DFT results

hexagonal TiPdP [P-62m, no. 189]
functional: DFT (r2SCAN)
ρ_calc: 7.12 g/cm3
crystal binding energy relative to isolated atoms: 5.03 eV atom⁻¹
density of states at the Fermi level: 0.47 per eV per atom

rhombohedral PbHgF4 [R-3m, no. 166]
functional: hybrid DFT (HSE06)
calculated Eg^dir: 4.25 eV

cubic UIr [I213, no. 199]
functional: DFT (r2SCAN)
ρ_calc: 19.72 g/cm3
energy relative to competing phases: 86 meV per atom
crystal binding energy relative to isolated atoms: 6.89 eV atom⁻¹
density of states at the Fermi level: 0.77 per eV per atom

orthorhombic KAsS2 [P212121, no. 19]
functional: hybrid DFT (HSE06)
calculated Eg^dir: 2.69 eV

orthorhombic Cr2O5 (dichromium pentoxide) [Pmmn, no. 59]
functional: r²SCAN+U
ρ_calc: 3.30 g/cm3
energy relative to competing phases: 71 meV per atom

trigonal CuCr4VS8 [P3m1, no. 156]
functional: DFT (r2SCAN)
largest atomic magnetic moment: 2.71 Bohr magnetons
volume magnetization μ0M: 0.00 T
energy of the lowest non-ferromagnetic order relative to the ferromagnetic state: -4.1 meV per magnetic atom

tetragonal CdNi2O4 [I41/amd, no. 141]
functional: DFT (r2SCAN)
remark: the magnetic order is undecided
net spin moment: 0.3 μ_B/atom

cubic ZrMnRh2 [Fm-3m, no. 225]
functional: DFT (r2SCAN)
ρ_calc: 9.20 g/cm3
energy relative to competing phases: -79 meV per atom
crystal binding energy relative to isolated atoms: 5.72 eV atom⁻¹
density of states at the Fermi level: 0.29 per eV per atom

tetragonal SrMgAsF [P4/nmm, no. 129]
functional: DFT (r2SCAN)
net spin moment: 0.0 μ_B/atom

Ba2NiF6 [I4/mmm]
functional: r²SCAN+U
ρ_calc: 5.54 g/cm3

hexagonal BaCl2 (barium chloride) [P-62m, no. 189]
functional: r²SCAN+rVV10
ρ_calc: 4.00 g/cm3
energy relative to competing phases: -2890 meV per atom
crystal binding energy relative to isolated atoms: 4.64 eV atom⁻¹
experiment: BaCl2 (Pnma): cohesive energy 1282 kJ/mol (298.15 K, enthalpy of atomisation at 298 K); BaCl2 (orthorhombic, Pnma): density 3.86 g/cm³ (298 K)

hexagonal Zr6CoSn2 [P-62m, no. 189]
functional: DFT (r2SCAN)
net spin moment: 0.0 μ_B/atom

calcite-type aluminum orthoborate [R-3c, no. 167]
functional: evGW0 from r²SCAN
Eg^dir (evGW₀): 9.90 eV

cubic MgPt [Pm-3m, no. 221]
functional: DFT (r2SCAN)
net spin moment: 0.0 μ_B/atom

monoclinic LuAsO3 [P21/m, no. 11]
functional: hybrid DFT (HSE06)
calculated Eg^dir: 3.98 eV
ρ_calc: 8.06 g/cm3
energy relative to competing phases: 152 meV per atom

orthorhombic AuV2S4 [Imm2, no. 44]
functional: DFT (r2SCAN)
volume: 19 Å^3/atom

tetragonal Sr2Co2O5 [I-42m, no. 121]
functional: r²SCAN+U
ρ_calc: 5.07 g/cm3

orthorhombic MgAl6P6Te [Cmc21, no. 36]
functional: DFT (r2SCAN)
volume: 22 Å^3/atom

orthorhombic Zr6CCl14 [Cmce, no. 64]
functional: r²SCAN+rVV10
ρ_calc: 3.47 g/cm3
energy relative to competing phases: -93 meV per atom
crystal binding energy relative to isolated atoms: 5.09 eV atom⁻¹

trigonal Hg2CoPt3Se6 [P-3m1, no. 164]
functional: DFT (r2SCAN)
volume: 21 Å^3/atom

orthorhombic NaMnF3 (sodium manganese trifluoride) [Fdd2, no. 43]
functional: r²SCAN+U
largest atomic magnetic moment: 4.27 Bohr magnetons
volume magnetization μ0M: 0.81 T
energy of the lowest non-ferromagnetic order relative to the ferromagnetic state: 1 meV per magnetic atom

LuBiO3 [P21/m]
functional: r²SCANh
volume: 14 Å^3/atom

tetragonal SrZnAl2Si [I4mm, no. 107]
functional: DFT (r2SCAN)
net spin moment: 0.0 μ_B/atom

tetragonal K5Co2Fe3O10 [I-42d, no. 122], transition: Néel
functional: r²SCAN+U linear response
mean-field Néel temperature T_N from linear-response theory: 1120 K
linear-response Curie–Weiss temperature ΘCW: -1024 K
linear-response magnon bandwidth W: 154 meV
magnon velocity from linear response: 39.5 km/s

PbFeF7 [C2/m], transition: Néel
functional: PBE force theorem, mean field
mean-field T_N from force-theorem exchange parameters: 188 K

H2IBrO2 [P1]
functional: r²SCAN+D4
ρ_calc: 3.22 g/cm3
energy relative to competing phases: 303 meV per atom

tetragonal Ho2CoPa4O14 [P42/mnm, no. 136]
functional: r²SCAN+U
ρ_calc: 8.24 g/cm3
energy relative to competing phases: 114 meV per atom

monoclinic LiBe3H7 [C2, no. 5]
functional: DFT (r2SCAN)
calculated electronic band gap: 5.0 eV

rhombohedral AgAlSe2 (silver aluminum selenide) [R-3m, no. 166]
functional: DFT (r2SCAN)
calculated electronic band gap: 0.6 eV
experiment: AgAlSe2 (I-42d): band gap 2.5 eV

tetragonal HgTi2OTe2 [P4/mmm, no. 123]
functional: DFT (r2SCAN)
E_f: -1.4 eV atom⁻¹

orthorhombic VWMo [Fmm2, no. 42], (010) surface plane
functional: DFT (r2SCAN)
electron work function: 4.7 eV

trigonal YC12I [P3, no. 143]
functional: r²SCAN+rVV10
E_f: -0.2 eV atom⁻¹